Calculated properties

Li4TaCo3O8 (R-3m) | MACE-MPA-0 (machine-learned potential) (remark: without LO-TO splitting) | highest phonon wavenumber at q = 0 (without LO–TO splitting) 683 cm-1
orthorhombic stannous fluoride, uniaxial [100] strain of +1% | rev-vdW-DF2 | V/N 17.4 A^3/atom [observed: unstrained SnF2 (P212121): volume 18.11 Å³/atom (diffraction)]
CaMn2Sb2 (P-3m1) | DFT-PBEsol | maximum spin magnetic moment on a single atom 3.664 μ_B [observed: ordered moment 3.38 μB (for Mn, by neutron diffraction, on a powder, where another study found 2.8 μB)]
ZrSiGe2 (Cm) | DFT-PBEsol | ΔHf -0.18 eV atom⁻¹